First-principles data

Calculations on CaTiN2 (P4/nmm, tetragonal) with r2SCAN yield a heat of formation of -1.65 eV/atom.
With r2SCAN, we obtain for wurtzite-derived Zn3MoN4 a heat of formation of -0.36 eV/atom.
Calculations on Tl3TaS4 (I-43m, cubic) with r2SCAN yield a heat of formation of -0.82 eV/atom.
With r²SCAN+rVV10, we obtain for HfMoSb4 (Cm, monoclinic) a heat of formation of -0.26 eV/atom.
Calculations on CuInTeS (I212121) with r2SCAN yield a heat of formation of -0.45 eV/atom.
When CaAl2O4 (P21/c) is measured, the formation enthalpy is -2327 kJ/mol (298 K). With r²SCAN+rVV10, we obtain for monocalcium aluminate (P2_1/m, monoclinic) a heat of formation of -3.38 eV/atom.
With r2SCAN, we obtain for ScTa4C4 (I4/m) a heat of formation of -0.79 eV/atom.
With r2SCAN, we obtain for In2O(PO4) (P-1, triclinic) a heat of formation of -2.10 eV/atom.
With r2SCAN, we obtain for HeTi6Cr6As6 (Amm2) (no spin) a heat of formation of -0.35 eV/atom.
With HSE06+D3, we obtain for Zn4TeS3 (Pmm2) a heat of formation of -0.82 eV/atom.
With r2SCAN, we obtain for Ba3Cr2S6 (R-3c, rhombohedral) a heat of formation of -1.80 eV/atom.
When HfAl (Cmcm) is measured, the formation enthalpy is -79.79 kJ/mol, or -0.4135 eV/atom (direct synthesis calorimetry). Calculations on CrB-type HfAl with r2SCAN yield a heat of formation of -0.46 eV/atom.
In the lab, NiSi2 (Fm-3m) shows a formation enthalpy of -94.2 kJ/mol (298 K). Calculations on NiSi2 (Fm-3m) with LDA yield a heat of formation of -0.47 eV/atom.
With r²SCAN+rVV10, we obtain for Sc3SnO (Cmcm) a heat of formation of -1.69 eV/atom.
With r2SCAN, we obtain for hexagonal Ni2In (P63/mmc) a heat of formation of 0.00 eV/atom.
With r2SCAN, we obtain for YWC2 (Pnma, orthorhombic) a heat of formation of -0.38 eV/atom.
With r²SCAN+rVV10, we obtain for ZrSe5 (Cmcm, orthorhombic) a heat of formation of -0.79 eV/atom.
With r2SCAN, we obtain for Sc4CuS2 (P63/mmc) a heat of formation of -1.18 eV/atom.
With HSEsol, we obtain for Ag18Bi5RhSe18 (P1) a heat of formation of -0.20 eV/atom.
With r2SCAN, we obtain for MgZr3 (Pm-3m) a heat of formation of 0.04 eV/atom.
Calculations on Hf2Se3 (Cc) with r2SCAN yield a heat of formation of -1.45 eV/atom.
With r2SCAN, we obtain for discandium carbide (R-3m, rhombohedral) (no spin) a heat of formation of -0.58 eV/atom.
Calculations on Sn3SiO5 (P2_1, monoclinic) with r2SCAN yield a heat of formation of -1.85 eV/atom.
With r2SCAN, we obtain for Mn8Ni9Al18Sb (C2/m) a heat of formation of -0.42 eV/atom.